Compound; Symmetry; Case; Method; Result; observed
Hf1 N2 Si1 Zr4; P-6m2, no. 187; -; HSE06; calculated band gap 0.00 eV; -
CrB-type tungsten monoboride; -; ε_biax = +1.2% in the (001) plane; r2SCAN; "longest distance from W to its first shell of neighbours 2.519 Å; strain normal to the (001) plane -1.015 %"; -
Al3 As1 P1 Sb1; P3m1, no. 156; -; PBEsol; energy of formation -0.31 eV per atom; -
L12 CrPd3; Pm-3m; +1.6% biaxial strain in the (001) plane, other dimensions held; PBEsol; net moment 0.00 μB per atom; -
Ir2 Pt7; P-31m, no. 162; -; HSE06; calculated band gap 0.00 eV; -
Ag1 I4 Li3; Amm2, no. 38; -; r2SCAN; mean electron mass 0.30 electron masses; -
Cu1 La3 N3; P4/mmm, no. 123; -; PBEsol; calculated band gap 0.00 eV; -
Au1 Cu3 Li6; C2, no. 5; -; PBEsol; density of states within about 0.2 eV of the Fermi level 0.328 states/eV per atom; -
Ba5 Sn1; P4/mmm, no. 123; -; PBEsol; volume 51.0 Å³ per atom; -
Bi1 Cu1 O8 W2; P1, no. 1; -; GW (G₀W₀@r²SCAN); calculated smallest direct gap 2.139 eV; smallest direct gap = 1.95 eV (powder, optical absorption)
ordered Na2Cd0.5Zn0.5Sn; C2/m, no. 12; -; LDA; density of states within about 0.2 eV of the Fermi level 0.276 states/eV per atom; -
Ni2Si; Pnma; +2% uniaxial strain along [010]; r2SCAN; "lattice constant a 4.894 Å; lattice constant b 3.768 Å; lattice constant c 6.972 Å; density 7.516 g/cm³; mean distance to the nearest neighbour 2.304 Å; shortest distance from Si to its first shell of neighbours 2.288 Å"; "Ni2Si (orthorhombic Pnma): a = 4.992 Å (Pnma setting, diffraction, on the paper's own axes); unstrained Ni2Si (Pnma): density = 7.4 g/cm³ (300 K)"